Calculated properties

formula & symmetry & case & theory & remark & result & expt. \\
\hline
HfPt2S3Se3 & P3m1 & - & PET-MAD-S 1.6+D3(BJ) (machine-learned potential) & - & elastic constant C44 19.64 GPa; Poisson's ratio (Hill average) 0.221 & - \\
Ta$_2$Mo$_5$ & I4/mmm & - & EAM (force field) & - & elastic constant C44 105.2 GPa; Poisson's ratio (Hill average) 0.313; longitudinal speed of sound in a polycrystal 5.553 km/s; transverse speed of sound in a polycrystal 2.898 km/s; elastic Debye temperature 381.6 K & - \\
CrNiGe & P6$_3$/mmc & - & PET-OMat-S (machine-learned potential) & not the ground state & elastic constant C44 64.50 GPa; Poisson's ratio (Hill average) 0.248; longitudinal speed of sound in a polycrystal 5.093 km/s; transverse speed of sound in a polycrystal 2.950 km/s; elastic Debye temperature 417.0 K & - \\
Co2SbO6 & P-31m & - & PET-OMat-S (machine-learned potential) & - & elastic constant C44 139.3 GPa; Poisson's ratio (Hill average) 0.273; longitudinal speed of sound in a polycrystal 7.386 km/s; transverse speed of sound in a polycrystal 4.127 km/s; elastic Debye temperature 640.7 K & - \\
NbTi$_2$Si$_3$C$_6$ & P3m1 & - & PET-OMat-S (machine-learned potential) & - & elastic constant C44 40.78 GPa; Poisson's ratio (Hill average) 0.320; longitudinal speed of sound in a polycrystal 8.338 km/s; transverse speed of sound in a polycrystal 4.292 km/s; elastic Debye temperature 622.9 K & - \\
MoRh$_3$Pt$_4$ & I4/mmm & - & PET-OMat-S (machine-learned potential) & - & elastic constant C44 138.4 GPa; Poisson's ratio (Hill average) 0.316; longitudinal speed of sound in a polycrystal 4.817 km/s; transverse speed of sound in a polycrystal 2.501 km/s; elastic Debye temperature 338.2 K & - \\
Cd$_5$Zn$_2$Se$_2$Te$_5$ & R3m & - & Stillinger-Weber (force field) & - & elastic constant C44 20.31 GPa; Poisson's ratio (Hill average) 0.301; longitudinal speed of sound in a polycrystal 3.691 km/s; transverse speed of sound in a polycrystal 1.969 km/s; elastic Debye temperature 209.8 K & - \\
NaLaTi$_2$O$_6$ & P4/mmm & - & MACE-MPA-0 (machine-learned potential) & - & elastic constant C44 86.46 GPa; Poisson's ratio (Hill average) 0.284; longitudinal speed of sound in a polycrystal 8.029 km/s; transverse speed of sound in a polycrystal 4.411 km/s; elastic Debye temperature 640.1 K & - \\
Ba$_4$SbAsBr$_2$ & I$\bar{4}$m2 & with the lattice vectors of Sr$_4$SbAsBr$_2$ & PET-OMat-S (machine-learned potential) & - & elastic constant C44 5.69 GPa; Poisson's ratio (Hill average) 0.332 & - \\
Mg$_5$CuIn & P4/mmm & - & MACE-MPA-0 (machine-learned potential) & - & elastic constant C44 25.92 GPa; Poisson's ratio (Hill average) 0.275; longitudinal speed of sound in a polycrystal 4.521 km/s; transverse speed of sound in a polycrystal 2.519 km/s; elastic Debye temperature 300.2 K & - \\
BaAu$_2$Si & P6$_3$/mmc & with the lattice vectors of BaNi$_2$Si & MACE-MPA-0 (machine-learned potential) & - & elastic constant C44 58.54 GPa; Poisson's ratio (Hill average) 0.385; longitudinal speed of sound in a polycrystal 4.405 km/s; transverse speed of sound in a polycrystal 1.903 km/s; elastic Debye temperature 235.3 K & - \\
VNi$_6$Ge$_6$ & P6/mmm & with the lattice vectors of HfNi$_6$Ge$_6$ & MACE-MPA-0 (machine-learned potential) & - & elastic constant C44 41.68 GPa; Poisson's ratio (Hill average) 0.317; longitudinal speed of sound in a polycrystal 4.848 km/s; transverse speed of sound in a polycrystal 2.510 km/s; elastic Debye temperature 349.6 K & - \\
Ru$_4$PdGa$_5$ & P4/mmm & - & PET-MAD-S 1.6 (machine-learned potential) & - & elastic constant C44 76.64 GPa; Poisson's ratio (Hill average) 0.310; longitudinal speed of sound in a polycrystal 5.171 km/s; transverse speed of sound in a polycrystal 2.713 km/s; elastic Debye temperature 378.1 K & - \\
Sn$_2$As$_2$Se$_5$ & P$\bar{3}$m1 & - & rev-vdW-DF2 & - & elastic constant C44 38.03 GPa; Poisson's ratio (Hill average) 0.242 & - \\
VMoF6 & R-3 & - & PET-OMat-S (machine-learned potential) & - & elastic constant C44 34.71 GPa; Poisson's ratio (Hill average) 0.020; longitudinal speed of sound in a polycrystal 3.330 km/s; transverse speed of sound in a polycrystal 2.331 km/s; elastic Debye temperature 307.8 K & - \\
InAlPSb & P3m1 & with the lattice vectors of InGaPSb & PBEsol & - & elastic constant C44 22.31 GPa; Poisson's ratio (Hill average) 0.300; longitudinal speed of sound in a polycrystal 4.691 km/s; transverse speed of sound in a polycrystal 2.509 km/s; elastic Debye temperature 278.4 K & - \\
Sn$_2$Zr$_2$O & P4/mmm & - & SevenNet-0 (machine-learned potential) & doubtful: the cell is unstable against strain in DFT & elastic constant C44 24.59 GPa; Poisson's ratio (Hill average) 0.330; longitudinal speed of sound in a polycrystal 4.367 km/s; transverse speed of sound in a polycrystal 2.198 km/s; elastic Debye temperature 274.1 K & - \\
RbYIn$_2$I$_6$ & R3 & - & SevenNet-l3i5 (machine-learned potential) & doubtful: it relaxed to a cell whose proportions differ from the given one's by over 8% & elastic constant C44 3.74 GPa; Poisson's ratio (Hill average) 0.330; longitudinal speed of sound in a polycrystal 1.463 km/s; transverse speed of sound in a polycrystal 0.737 km/s; elastic Debye temperature 64.50 K & - \\
Nb$_2$GaAl$_3$ & R$\bar{3}$m & - & r2SCAN & - & elastic constant C44 95.68 GPa; Poisson's ratio (Hill average) 0.239; longitudinal speed of sound in a polycrystal 6.828 km/s; transverse speed of sound in a polycrystal 4.000 km/s; elastic Debye temperature 528.5 K & - \\
LaRh$_2$Ga$_2$ & P4/nmm & - & PET-OMat-S (machine-learned potential) & - & elastic constant C44 21.46 GPa; Poisson's ratio (Hill average) 0.397; longitudinal speed of sound in a polycrystal 4.150 km/s; transverse speed of sound in a polycrystal 1.714 km/s; elastic Debye temperature 215.4 K & Debye temperature = 220 K (polycrystal, calorimetric, relaxation calorimetry) \\
NbV$_3$CN$_3$ & P3m1 & - & PET-OMat-S (machine-learned potential) & - & elastic constant C44 186.6 GPa; Poisson's ratio (Hill average) 0.238; longitudinal speed of sound in a polycrystal 9.324 km/s; transverse speed of sound in a polycrystal 5.466 km/s; elastic Debye temperature 852.4 K & - \\
Zr4NbC5 & I4/m & - & SevenNet-l3i5 (machine-learned potential) & - & elastic constant C44 133.1 GPa; Poisson's ratio (Hill average) 0.229; longitudinal speed of sound in a polycrystal 8.055 km/s; transverse speed of sound in a polycrystal 4.776 km/s; elastic Debye temperature 673.4 K & - \\
Hg$_3$Mg$_5$S$_7$Se & P3m1 & - & PET-MAD-S 1.6 (machine-learned potential) & - & elastic constant C44 15.11 GPa; Poisson's ratio (Hill average) 0.358; longitudinal speed of sound in a polycrystal 4.229 km/s; transverse speed of sound in a polycrystal 1.988 km/s; elastic Debye temperature 229.6 K & - \\
AgAs$_2$CuN$_4$ & I$\bar{4}$ & - & MACE-MPA-0 (machine-learned potential) & - & elastic constant C44 34.70 GPa; Poisson's ratio (Hill average) 0.369; longitudinal speed of sound in a polycrystal 4.918 km/s; transverse speed of sound in a polycrystal 2.241 km/s; elastic Debye temperature 324.6 K & - \\